Simulation summary

Crystal  Space group  Case  Theory  Remark  Result  expt.
tetragonal Ir4SrGe6(112) surface  I-42m, #121  -  r²SCAN  -  surface formation energy 1.26 J m⁻²  -
Bi2Ru2O7  Fd-3m  (111) surface  r²SCAN  on the first side of (111), C next to Ru, H to O and Ru  energy barrier for CH4 dissociation from the molecularly adsorbed state (r²SCAN) 1.15 eV; r2SCAN activation energy for CH4 dissociation from the gas phase 0.901 eV; transition-state energy ETS for dissociative adsorption of CH4 (r²SCAN) 0.90 eV  -
orthorhombic Ag2SrGeSe4  I222, #23  -  r²SCAN  -  calculated density 5.57 g/cm3; energy above the lowest-energy combination of other phases -8 meV/atom; atomisation energy per atom 3.49 eV/atom  -
Sc3Ni2Ir  P4/mmm  (103) surface, no spin  r²SCAN+rVV10  -  work function 3.85 eV  -
orthorhombic V2ZrC  Cmmm, #65  -  r²SCAN+rVV10  the magnetic order is undecided  maximum local magnetic moment 0.20 μ_B; magnetic polarization J 0.00 T; magnitude of the spin polarization at the Fermi level 0.00 %; min(E_non-FM) − EFM -1 meV per magnetic atom  -
cubic Pb3Th  Pm-3m, #221  -  r²SCAN  -  volume per atom 29.3 Å³ per atom  volume 28.61 Å³/atom (diffraction)
orthorhombic TiTm2O5  Pnma, #62  F in an interstitial position  the study of a defect in HSE06 (with r²SCAN's lattice and size correction)  4f levels left out  donor level below the CBM (HSE06) 3.20 eV; HSE06 acceptor ionisation energy of the defect, measured from the top of the valence band 2.07 eV; deepest defect level from the nearest band edge (HSE06) 2.07 eV  -
Ce2Ag5CdTe6  P1  -  r²SCAN+rVV10  -  net magnetic moment μ 0.21 μB per atom  -
trigonal Pd2CeLiAs2  P-3m1, #164  -  r²SCAN  -  elongation of the Wulff shape 1; flatness of the Wulff construction 1.45; fraction of the Wulff shape covered by the predominant {hkl} family 54 %; area-weighted mean surface energy from the Wulff construction 0.81 J m⁻²; formation energy E_f of 5 nm NPs -0.860 eV/atom; sphericity Ψ of the equilibrium particle shape 0.88  -
trigonal Bi2Ca2Se5  P-3m1, #164  neutral vacancy on the Se sublattice  HSE06+D3  -  vacancy-induced change in total magnetic moment 0.00 μ_B  -
orthorhombic InLa2N  Cmcm, #63  -  HSE  -  computed bandgap energy 0.00 eV  -
monoclinic Cd2Ge2SbP3(11-1) surface  C2, #5  -  r²SCAN+rVV10  -  surface formation energy 0.74 J m⁻²  -
ilmenite-type MnGeO3  R-3, #148  -  r²SCAN+U  -  maximum local magnetic moment 4.16 μ_B; magnetic polarization J 0.00 T; min(E_non-FM) − EFM -41 meV per magnetic atom  ordered moment 4.6 μB (for Mn, 4.2 K, time-of-flight neutron powder diffraction)
Sc5O7  C2/m  (20-3) surface  r²SCAN+rVV10  -  work function 3.45 eV  -
FeTa2S6  Cm  -  r²SCAN+rVV10  -  formation energy per atom -0.95 eV/atom  -
hexagonal GaNi3Ge2(0001) surface  P6/mmm, #191  spin-unpolarized  r²SCAN  -  surface formation energy 1.35 J m⁻²  -